Simulation summary

Compound, Symmetry, Case, Functional, Remark, Result, lab value
Al2PtRh, "P4/mmm, No. 123", -, vdW-DF2, -, N(E) within ~0.2 eV of E_F 0.344 states/eV per atom; mean magnitude of the group velocity on the Fermi surface 6.811 10⁵ m/s; Voigt–Reuss–Hill shear modulus 58.17 GPa; Young's modulus (Voigt–Reuss–Hill average) 155.5 GPa; elastic tensor component C11 226.3 GPa; elastic tensor component C12 120.4 GPa, -
PdNiCo2, "P4/nmm, No. 129", -, r²SCAN, -, N(E) within ~0.2 eV of E_F 0.768 states/eV per atom; spin polarization near E_F -63.63 %; largest on-site spin moment 2.106 Bohr magnetons; orbital magnetic moment of the most magnetic element 0.096 Bohr magnetons, -
anti-CdI2-type Ta2C, -, "+3% biaxial strain in (11-20), no Poisson relaxation", vdW-DF-C09, -, N(E) within ~0.2 eV of E_F 0.249 states/eV per atom, -
CoAs, P63/mmc, -, PBEsol, -, N(E) within ~0.2 eV of E_F 0.623 states/eV per atom; mean magnitude of the group velocity on the Fermi surface 4.865 10⁵ m/s, -
ScLaP2, "R-3m, No. 166", constrained to the LaYP2 lattice, r²SCAN, -, N(E) within ~0.2 eV of E_F 0.060 states/eV per atom, -
Pb4Sn5Si, "Cm, No. 8", -, BEEF-vdW, -, N(E) within ~0.2 eV of E_F 0.163 states/eV per atom, -
ScCu2GeP, I4mm, -, PBEsol, -, N(E) within ~0.2 eV of E_F 0.470 states/eV per atom, -
YSe, "Fm-3m, No. 225", constrained to the YS lattice, AM05, -, N(E) within ~0.2 eV of E_F 0.433 states/eV per atom; mean magnitude of the group velocity on the Fermi surface 9.409 10⁵ m/s, -
NiPtCo3Cu5, "P4mm, No. 99", -, LDA, -, N(E) within ~0.2 eV of E_F 1.123 states/eV per atom; spin polarization near E_F -65.14 %; largest on-site spin moment 1.584 Bohr magnetons, -
Ni6GaZr, "P4/mmm, No. 123", -, PBEsol, -, N(E) within ~0.2 eV of E_F 0.810 states/eV per atom; Voigt–Reuss–Hill shear modulus 78.41 GPa; Young's modulus (Voigt–Reuss–Hill average) 207.8 GPa; elastic tensor component C11 323.2 GPa; elastic tensor component C12 100.1 GPa; elastic tensor component C13 166.3 GPa, -
Ti8Ge, "I4/mmm, No. 139", -1% strain applied along the [110] axis, PBEsol, -, N(E) within ~0.2 eV of E_F 1.173 states/eV per atom; elastic strain energy 0.417 meV atom⁻¹; uniaxial tensile stress (negative in compression) -0.861 GPa, -
Al5CoTa, "P4/mmm, No. 123", constrained to the HfCoAl5 lattice, r²SCAN, -, N(E) within ~0.2 eV of E_F 0.464 states/eV per atom, -
MnLaGe, "P4/nmm, No. 129", -2% strain applied along the [001] axis, r²SCAN, doubtful: it relaxed to a cell whose proportions differ from the given one's by over 8%, N(E) within ~0.2 eV of E_F 0.454 states/eV per atom; spin polarization near E_F -49.83 %; largest on-site spin moment 4.007 Bohr magnetons; orbital magnetic moment of the most magnetic element 0.006 Bohr magnetons; elastic strain energy 1.584 meV atom⁻¹; uniaxial tensile stress (negative in compression) -1.184 GPa, "unstrained MnLaGe (P4/nmm): ordered moment = 3.58 μB (for Mn, 2 K, neutron powder diffraction)"
Mo2AlN, P63/mmc, -, WC, -, N(E) within ~0.2 eV of E_F 0.761 states/eV per atom, -
In2ScY5O2, "Amm2, No. 38", -, PBEsol, -, N(E) within ~0.2 eV of E_F 0.759 states/eV per atom, -
Al5N3PSb, "R3m, No. 160", constrained to the Al5N3PAs lattice, OFR2, -, N(E) within ~0.2 eV of E_F 0.170 states/eV per atom, -
Sn2Ag2Au, "Pmma, No. 51", -, PBEsol, -, N(E) within ~0.2 eV of E_F 0.376 states/eV per atom, -
FeZrMgGe2, "C2/m, No. 12", -, HSE06, -, N(E) within ~0.2 eV of E_F 0.400 states/eV per atom, -
CrMo8, "I4/mmm, No. 139", "biaxial ε_∥ = +1%, (001) plane", PBEsol, -, "N(E) within ~0.2 eV of E_F 0.645 states/eV per atom; elastic strain energy 5.401 meV atom⁻¹; average in-plane normal stress (+ tensile, − compressive) 5.536 GPa", -
LuTl3, Pm-3m, -, r2SCAN+rVV10, doubtful, N(E) within ~0.2 eV of E_F 0.435 states/eV per atom, -
CoZr3Hf3Sb2, "P-62m, No. 189", -, LDA, -, N(E) within ~0.2 eV of E_F 0.783 states/eV per atom, -
Co3Au3Sn2, P-4m2, -, r²SCAN, -, N(E) within ~0.2 eV of E_F 0.473 states/eV per atom; spin polarization near E_F -42.18 %; largest on-site spin moment 1.900 Bohr magnetons, -
Ni4Rh, "I4/mmm, No. 139", -, HSE12s, -, N(E) within ~0.2 eV of E_F 0.388 states/eV per atom; spin polarization near E_F -44.62 %; largest on-site spin moment 1.298 Bohr magnetons, -
CoHf4Zr, "P4/mmm, No. 123", -1.2% strain applied along the [001] axis, PBEsol, -, N(E) within ~0.2 eV of E_F 1.051 states/eV per atom; elastic strain energy 0.672 meV atom⁻¹; uniaxial tensile stress (negative in compression) -1.086 GPa, -
MnNi3La2Si4, "P-4m2, No. 115", constrained to the La2Ni3MnGe4 lattice, HSE06, -, N(E) within ~0.2 eV of E_F 0.397 states/eV per atom; largest on-site spin moment 4.214 Bohr magnetons, -
In2Au, "Fm-3m, No. 225", +1.5% strain applied along the [111] axis, HSE06, -, N(E) within ~0.2 eV of E_F 0.305 states/eV per atom; mean magnitude of the group velocity on the Fermi surface 13.71 10⁵ m/s, -
Zn2Cr4CP, "P-3m1, No. 164", -, HSE06, doubtful: it relaxed to a cell whose proportions differ from the given one's by over 8%, N(E) within ~0.2 eV of E_F 0.299 states/eV per atom; spin polarization near E_F -21.63 %; largest on-site spin moment 3.269 Bohr magnetons, -
Al3PdSr, "I4mm, No. 107", -, WC, -, N(E) within ~0.2 eV of E_F 0.453 states/eV per atom, -
Al6AgCoRu2, "Amm2, No. 38", -, LDA, -, N(E) within ~0.2 eV of E_F 0.362 states/eV per atom, -
Cd2PbSe2Te, "P3m1, No. 156", constrained to the PbMg2Se2Te lattice, rMS-RPBEl, -, N(E) within ~0.2 eV of E_F 0.075 states/eV per atom, -
MoB, I41/amd, "+3% uniaxial strain along [001], other dimensions held", r2SCAN+rVV10+SOC, -, N(E) within ~0.2 eV of E_F 0.335 states/eV per atom, -
Ti3Nb, Pmmn, +0.75% shear strain between [100] and [010], r²SCAN, -, N(E) within ~0.2 eV of E_F 1.181 states/eV per atom; elastic strain energy 0.118 meV atom⁻¹; τ 0.279 GPa, -